GaP in P42/mnm, (001) surface, 7.7 Å film by DFT-LDA => ionization energy 5.72 eV; vs experimental value: GaP (F-43m): ionisation energy 6 eV (approximate)
ordered InP0.5As0.5 in Pca21, no. 29, (100) facet, 10.9 Å thick film by AM05 => ionization energy 4.80 eV
ZrPtSSe3 in Cm, sheet, 2 layers by rVV10 (remark: doubtful) => ionization energy 5.34 eV
ZrSHBr, freestanding sheet by optB86b-vdW (remark: doubtful) => ionization energy 6.83 eV
WTe2 in P-6m2, no. 187, freestanding sheet, layer count 1 by LDA+SOC => ionization energy 4.72 eV
Cd2Hg3STe4 in Cm, no. 8, (010) facet, 6.8 Å thick film by HSE06 hybrid DFT => ionization energy 5.63 eV
CsVCl6 in F-43m, no. 216, (110) facet, 10.6 Å thick film by HSE06 hybrid DFT => ionization energy 7.95 eV
La2TaN3O in Immm, no. 71, (100) facet, 9.9 Å thick film by r2SCAN+rVV10 => ionization energy 3.06 eV
HgZnS2 in Pmn21, (100) surface, 9.8 Å film by r2SCAN meta-GGA => ionization energy 6.04 eV
K3LaBr6 in R-3, no. 148, (11-20) facet, 8.2 Å thick film by DFT (PBEsol) => ionization energy 6.06 eV
TiO2 in Pnma, no. 62, (001) facet, 9.0 Å thick film by WC => ionization energy 6.57 eV; vs experimental value: TiO2 (P42/mnm): ionisation energy 7.36 eV (single crystal, (001) face, photoelectron spectroscopy)
CsBeBr3 in Cmc21, (010) surface, 21.4 Å film by TM (remark: doubtful: the cells may differ in a second way, such as a distortion that only some of them made, so their differences needn't come from the stated change) => ionization energy 6.42 eV
BaSe3 in Cmcm, no. 63, (001) facet, 8.8 Å thick film by vdW-DF3-opt1 => ionization energy 4.51 eV
CsZnBr3 in C2/m, no. 12, (001) facet, 17.4 Å thick film by DFT-LDA => ionization energy 5.97 eV
ordered CdS0.6Se0.4 in Imm2, no. 44, (010) facet, 10.5 Å thick film by HISS => ionization energy 6.71 eV
Ca2CdI6 in P-31m, sheet, 1 layer by rVV10 => ionization energy 6.68 eV